Computed values

Task: estimate the HSE result for tetragonal Fe2CoNi4W (P4/mmm) (1 + 1 superlattice).
Answer: net magnetic moment μ 1.40 Bohr magnetons per atom

Task: estimate the GGA-PBEsol result for hexagonal TiNb (P-6m2) (1 + 1 superlattice).
Answer: density of states within about 0.4 eV of the Fermi energy 1.364 states/eV per atom

Q: What does PET-OMat-S (machine-learned potential) give for InAl2GaAs2Sb2 (P1)?
A: The compression modulus is 51 GPa.

Q: What does PET-OMAD-S (machine-learned potential) give for tetragonal AlSe (I4/mmm)?
A: The volume per atom is 19.6 Å³ per atom.

Q: What does r²SCAN+D3(BJ) give for an atomically thin sheet of BSe (two layers, turned 180°, Se over Se)?
A: The ionization energy is 5.74 eV.

Task: estimate the HSE result for SrCuGaN (P4/nmm).
Answer: volume per atom 17.4 Å³ per atom

Q: What does r²SCAN give for tetragonal ZrNb2Cd (P42/mmc)?
A: The ΔE_f is 0.11 eV per atom.

Task: estimate the r²SCAN+rVV10 result for L12 SnNi3 (Pm-3m).
Answer: volume per atom 12.5 Å³ per atom
Measurements on it find a volume of 13.03 Å³/atom (diffraction).

Task: estimate the SevenNet-0 (machine-learned potential) result for tetragonal TaPdPtNi (P4/mmm) (2 + 2 superlattice).
Answer: G_Hill 48.71 GPa, Young's modulus E in the Hill approximation 135.6 GPa and Voigt-Reuss-Hill Poisson ratio ν_VRH 0.392

Task: estimate the r²SCAN result for tetragonal MnFeNi4Si2 (P4/mmm).
Answer: density of states within about 0.4 eV of the Fermi energy 0.571 states/eV per atom, spin polarisation near the Fermi level -36.10 % and maximum local spin moment 3.575 Bohr magnetons

Task: estimate the SevenNet-l3i5 (machine-learned potential) result for fluorite-type PtAl2 (Fm-3m).
Answer: polycrystalline longitudinal sound velocity 4.291 km s⁻¹, polycrystalline shear wave velocity 1.211 km s⁻¹ and elastic-constant Debye temperature T_D 158.4 K

Q: What does N12 give for tetragonal ordered Nb2Co2In0.5Ga0.5 (P4/m) (1 + 1 superlattice)?
A: The density of states within about 0.4 eV of the Fermi energy is 0.686 states/eV per atom.

Q: What does GGA-PBEsol give for rhombohedral KDyO2 (R-3m) (remark: doubtful)?
A: The density of states within about 0.4 eV of the Fermi energy is 1.097 states/eV per atom.

Q: What does HSE give for tetragonal MnPtNi6 (P4/mmm) (1 + 1 superlattice)?
A: The computed E_gap is 0.00 eV.

Q: What does MACE-MPA-0 (machine-learned potential) give for monoclinic CrMoB3 (C2/m) (2 + 2 superlattice)?
A: The volume per atom is 8.7 Å³ per atom.

Task: estimate the GGA-PBEsol result for tetragonal Fe4MnCoPt4Ni2 (P4mm) (2 + 2 superlattice).
Answer: net magnetic moment μ 1.60 Bohr magnetons per atom

Q: What does GGA-PBEsol give for Au3Sn (Imm2)?
A: The volume per atom is 18.8 Å³ per atom.

Q: What does SevenNet-l3i5 (machine-learned potential) give for VRh3 (Pm-3m)?
A: The ΔE_f is -0.36 eV per atom.

Q: What does rVV10 give for ZnCdC2N4 (P-3m1) (3 + 3 superlattice)?
A: The compression modulus is 100 GPa.

Q: What does GGA-PBEsol give for monoclinic TiNbW2C3 (Cm) (1 + 1 superlattice)?
A: The density of states within about 0.4 eV of the Fermi energy is 0.322 states/eV per atom.

Task: estimate the PBEsol+SOC result for trigonal GdLuCu2Si2 (P-3m1) (1 + 1 superlattice).
Answer: net magnetic moment μ 1.17 Bohr magnetons per atom

Q: What does BEEF-vdW give for trigonal PdPt2NiGe2 (P3m1)?
A: The density of states within about 0.4 eV of the Fermi energy is 0.354 states/eV per atom.

Q: What does r²SCAN give for monoclinic BaCaZrPbO6 (Cm) (1 + 1 superlattice) (remark: doubtful: two programs disagree under PBEsol)?
A: The harmonic mean of the directional hole effective masses is 1.103 m₀.

Task: estimate the mBEEF result for triclinic In2H2SeS (P-1) (2 + 2 superlattice) (remark: doubtful: it includes the strain energy of another functional's geometry).
Answer: ΔE_f -0.41 eV per atom